Simulation summary

[GGA-PBE] B₆Ce (Pm-3m), -0.5% uniaxial strain along [111]: cell volume per atom = 10.0 Å3/atom; vs measured: unstrained B6Ce (Pm-3m): volume 10.12 Å³/atom (165 K, diffraction)
[DFT-LDA] TiOCl2 (P4/mmm): theoretical density = 2.725 g/cc, average distance from each atom to its closest neighbor = 2.097 Å, unit-cell edge length a = 4.752 Å, c = 3.636 Å, average nearest-neighbor distance at the 2-coordinate Cl site = 2.376 Å; vs measured: TiOCl2 (cubic): density 2.44 g/cm³ (X-ray diffraction)
[HSE06@PBE] AlO₂Rb (Fd-3m), on the lattice of CsAlO2: calculated E_gap = 4.96 eV
[DFT-LDA] HfO₄Si (I-4m2), on the lattice of HfTiO4: calculated E_gap = 3.73 eV; vs measured: unstrained HfO4Si (amorphous): band gap 6.0 eV
[WC] Ag₃Al₅ (P4/mmm), +2% biaxial strain in the (001) plane: calculated E_gap = 0.00 eV
[PBE+D3(BJ)] α-Cl₂Mg (R-3m): VRH shear modulus G = 12.90 GPa, Hill Young's modulus EH = 32.53 GPa, C11 = 73.09 GPa, C12 = 18.60 GPa, C13 = 7.55 GPa
[DFT-LDA] MoS₂Se₂W (P3m1): cell volume per atom = 18.2 Å3/atom
[PBE+SOC] rutile SnO2 (P42/mnm) (remark: without LO-TO splitting): highest-frequency Γ mode without LO–TO splitting = 707 cm⁻¹; vs measured: highest zone-centre phonon 779.5 cm⁻¹ (rutile, powder, 80 K, Raman spectroscopy)
[PBE0@PBE] Al₂InN₃ (P3m1), -1.5% biaxial strain in the (0001) plane: calculated E_gap = 2.90 eV
[rVV10] W3MoSe8 (P-6m2), on the lattice of W3MoS8: directionally averaged hole effective mass (harmonic mean) = 0.886 m_e, VRH shear modulus G = 66.30 GPa, Hill Young's modulus EH = 166.1 GPa, C11 = 259.0 GPa, C12 = 65.54 GPa
[GGA-PBE] HfN₂VW₂ (P4mm): calculated E_gap = 0.00 eV
[r²SCAN] O₆Sr₂TiZr (P4/mmm), on the lattice of Ca2TiZrO6: calculated E_gap = 2.90 eV
[AM05] cubic Heusler GeMn₃ (remark: doubtful): cell volume per atom = 11.4 Å3/atom
[PET-OMat-S (machine-learned potential)] Cd₅MgS₅Se (P31m): cell volume per atom = 26.2 Å3/atom
[GGA-PBEsol] SeTeW, 2D slab, +1% uniaxial strain along a shortest lattice vector: unit-cell edge length a = 3.414 Å, unit-cell parameter b = 5.819 Å, average distance from each atom to its closest neighbor = 2.581 Å, distance between the outermost atomic planes = 3.759 Å, shortest bond length from W to its first coordination sphere = 2.519 Å, longest W–X distance (X = first-shell neighbor) = 2.716 Å
[r²SCAN] Al₃BN₆Y₂ (P3m1): directionally averaged hole effective mass (harmonic mean) = 1.024 m_e